Computed values

[LDA] SrRhGeSi2 (space group I4mm): density of states within about 0.2 eV of the Fermi level = 0.382 states/eV per atom
[M06-SX] SrGe2Te3 (space group P-3m1, no. 164): calculated smallest direct gap = 1.814 eV
[LDA] NbTl2IO6 (space group R3m, no. 160) (remark: doubtful: it includes the strain energy of another functional's geometry): energy of mixing from TlIO3 and TlNbO3 in the R3m structure = 68.32 meV/atom
[SCAN+rVV10] HfS (space group P6_3/mmc, no. 194): volume = 16.6 Å³ per atom
[r2SCAN+D3(BJ)] GaAuTe2 (space group P1, no. 1), +0.5% biaxial strain in the (001) plane (remark: without LO-TO splitting): top optical phonon = 241 cm⁻¹
[r²SCAN] NbFeO4 (space group Pnc2, no. 30) (remark: not the ground state; without LO-TO splitting): top optical phonon = 834 cm⁻¹ [observed: NbFeO4 (monoclinic, ordered wolframite type, P2/c): highest zone-centre phonon 818 cm⁻¹ (powder, Raman)]
[PET-OMat-S (machine-learned potential)] EuMn2Sb2 (space group P-3m1) (remark: not the ground state; without LO-TO splitting): top optical phonon = 183 cm⁻¹
[GGA-PBEsol] IrGe (space group P2_13, no. 198): lowest optical phonon at the zone centre (negative if imaginary) = 91.60 cm⁻¹
[HSE] Ti2Ni3Pd3 (space group C222): volume = 13.2 Å³ per atom
[PET-OMAD-S (machine-learned potential)] AgAl3 (space group Pmmm), on the lattice of NiAl3: lowest optical phonon at the zone centre (negative if imaginary) = 153.2 cm⁻¹
[SevenNet-l3i5 (machine-learned potential)] NiCoGeSi3 (space group R3m, no. 160): elastic constant C44 = 29.17 GPa, Poisson's ratio (Hill average) = 0.406, longitudinal speed of sound in a polycrystal = 6.009 km/s, transverse speed of sound in a polycrystal = 2.385 km/s, elastic Debye temperature = 337.8 K
[PBEsol on HSE06 bands + spin-orbit coupling] ZrSiC2 (space group P6_3mc, no. 186): hole mobility at 300 K (in the basal plane) = 149.8 cm²/(V s), hole mobility at 300 K (along c) = 231.8 cm²/(V s), hole mobility at 300 K (in the strained plane, on average) = 149.8 cm²/(V s), hole mobility at 300 K (normal to the strained plane) = 231.8 cm²/(V s)